formula	symmetry	case	method	remark	result	experiment
NiCoGe2	Pmc21	-	MACE-MPA-0 (machine-learned potential)	-	ΔEf -0.28 eV/atom	-
Ti2ZrN3	P-3m1	-	GGA-PBEsol	-	unit cell dimension a 3.061 Å; unit-cell parameter c 7.488 Å	-
BiSbI3Br3	-	two-dimensional structure	HSEsol	doubtful: it includes the strain energy of another functional's geometry	E_mix (reference: BiSbI6 and BiSbBr6 sheets of the same type) 2.788 meV atom⁻¹	-
GeBiSbTe4	R3m	two-dimensional structure, 2-layer-thick film	SCAN	doubtful: it includes the strain energy of another functional's geometry	cleavage energy 0.17 J m⁻²	-
SiSn(100) surface	Ama2	8.4 Å film with H-terminated surfaces	GGA-PBEsol	-	film thickness t between the outermost non-hydrogen atom centers 6.885 Å; minimum interatomic distance excluding H atoms 2.373 Å	-
Pt2ThSi2(100) surface	P4/nmm	film thickness 8.5 Å	GGA-PBEsol	-	average DOS within approximately ±0.2 eV of the Fermi level 0.609 states/eV per atom	-
HfCaSi2	Amm2	-	GGA-PBEsol	-	Fermi-level density of states 0.419 states/eV per atom; average vF 4.707 10⁵ m/s	-
Al2Ti4CN	P-3m1	Si substitutional on Al (Si_Al), sublattice concentration 1/8	GGA-PBEsol	-	average DOS within approximately ±0.4 eV of the Fermi level 0.419 states/eV per atom	-
Ge2BiSbTe5(010) surface	Cm	film thickness 12.1 Å	r²SCAN	-	mean nearest-neighbor separation 2.789 Å; geometric slab thickness excluding atomic radii 9.743 Å; closest atom–atom distance 2.717 Å	-
Al	Fm-3m	(110) surface, 7.1 Å film	PBE+D3(BJ)	-	E_surf 1.36 J m⁻²	Al (Fm-3m): mean surface energy = 1.1 J/m² (300 K, approximate)
C15 V2Zr	Fd-3m	Ru substitutional on vanadium (Ru_V), sublattice concentration 1/16	GGA-PBEsol	-	energy of substitution -2.00 eV	-
Pt2Mo-type Ni2V	Immm	-	DFT-LDA	-	unit cell dimension a 2.466 Å; cell length b 3.497 Å; unit-cell parameter c 7.424 Å; D_calc 8.730 g/cc; mean nearest-neighbor separation 2.462 Å; closest atom–atom distance 2.461 Å	a = 2.559, b = 3.549, c = 7.641 Å (diffraction, on the paper's own axes)
Li2CdZnP2	R3m	(11-20) surface, 4.2 Å film	GGA-PBE	-	mean nearest-neighbor separation 2.445 Å; geometric slab thickness excluding atomic radii 2.458 Å; closest atom–atom distance 2.338 Å	-
AlIn2PAs2	Pm	-	GGA-PBEsol	-	cell volume per atom 25.4 Å³/atom	-
Nb2TaTiC2	P3m1	Hf substitutional on Ta (Hf_Ta), sublattice concentration 1/4	GGA-PBEsol	-	energy of substitution 0.06 eV	-
AlMn3	Fm-3m	-	DFT-LDA	not the ground state; doubtful	total magnetic moment per atom 0.01 Bohr magnetons per atom	-
TiVSi4	F222	-	GGA-PBEsol	-	ΔEf -0.62 eV/atom	-
wurtzite ZnS	P63mc	(11-20) surface, 7.7 Å film	vdW-DF2	-	EA 4.15 eV	ZnS (cubic, F-43m): electron affinity = 3.9 eV (298 K)
GaAl5N6(10-10) surface	P31m	film thickness 9.4 Å	GGA-PBEsol	-	E_surf 2.41 J m⁻²	-
Al2NP(11-20) surface	P3m1	film thickness 7.0 Å	r2SCAN+rVV10	-	EA 3.55 eV	-
MgSiN2	P3m1	-	r2SCAN+D3(BJ)-ATM	-	GH 91.58 GPa; Young's modulus E in the Hill approximation 232.5 GPa; C11 323.9 GPa; C12 114.3 GPa; C13 72.37 GPa; C33 345.3 GPa	MgSiN2 (Pna21): shear modulus = 113 GPa (powder), Young's modulus = 281 GPa (powder)
NiCoFe(100) surface	I4mm	film thickness 6.1 Å	GGA-PBEsol	-	average DOS within approximately ±0.2 eV of the Fermi level 1.026 states/eV per atom; spin polarisation in the vicinity of the Fermi level -66.94 %; maximum local spin moment 2.842 Bohr magnetons	-
AlInScYO6	R3	-	MACE-MPA-0 (machine-learned potential)	-	GH 72.21 GPa; Young's modulus E in the Hill approximation 189.5 GPa; C11 292.5 GPa; C12 146.3 GPa; C13 101.1 GPa; C33 245.7 GPa	-
GaIn4P5	R3m	-	GGA-PBEsol	-	direction-averaged hole mass mh (harmonic mean) 0.130 m₀; GH 34.54 GPa; Young's modulus E in the Hill approximation 88.81 GPa; C11 120.5 GPa; C12 45.14 GPa	-